First-principles data

rhombohedral KLiBiNbO6 (space group R3) was studied in GGA-PBE, where its volume equals 13.5 Å³/atom.
Within EAM (force field), monoclinic Ni2Cu3 (space group C2/m) is found to have a volume of 11.6 Å³/atom.
Within GGA-PBEsol, alpha-aluminum oxide (space group R-3c) is found to have a volume of 8.6 Å³/atom. Measurements on it find a volume of 8.47 Å³/atom (diffraction).
trigonal Te (space group P3221) was studied in PET-OMat-S (machine-learned potential) (remark: doubtful: it relaxed to a cell whose proportions differ from the given one's by over 8%), where its volume equals 35.2 Å³/atom. In the lab, Te (P3221) shows a volume of 34.00 Å³/atom (diffraction).
B2 MoW was studied in GGA-PBEsol, where its volume equals 15.5 Å³/atom.
monoclinic Ga3Al3As3Bi2Sb (space group Cm) was studied in PET-OMat-S (machine-learned potential), where its volume equals 27.7 Å³/atom.
Within PET-OMAD-S+D3(BJ) (machine-learned potential), orthorhombic WMo2Si6 (space group C222) is found to have a volume of 12.8 Å³/atom.
rhombohedral Cd2SSe (space group R3m) was studied in PET-OMat-S (machine-learned potential), where its volume equals 28.0 Å³/atom.
tetragonal magnesium oxide (MgO) (space group P4_2/mnm) was studied in rigid-ion Morse (force field), where its volume equals 12.6 Å³/atom. Measurements on MgO (Fm-3m) find a volume of 9.33 Å³/atom (298 K, diffraction).
monoclinic AlInPAs (space group Pm) was studied in GGA-PBE, where its volume equals 24.8 Å³/atom.
Within PET-OMAD-S+D3(BJ) (machine-learned potential), orthorhombic silver nitrite (AgNO2) (space group Imm2) is found to have a volume of 12.5 Å³/atom. In experiments on it, the volume is 14.10 Å³/atom (diffraction).
triclinic Si9Ge3N16 (space group P1) was studied in PET-OMat-S (machine-learned potential), where its volume equals 11.2 Å³/atom.
Within PET-OMat-S (machine-learned potential), orthorhombic InAlN2 (space group Pna2_1) is found to have a volume of 13.1 Å³/atom.
trigonal In2PAs (space group P3m1) was studied in GGA-PBEsol, where its volume equals 26.7 Å³/atom.
cubic Ba3Sr (space group Fm-3m) was studied in PET-MAD-S 1.6 (machine-learned potential), where its volume equals 60.8 Å³/atom.
Within GGA-PBEsol, monoclinic BaAg2HfO4 (space group C2/m) is found to have a volume of 17.6 Å³/atom.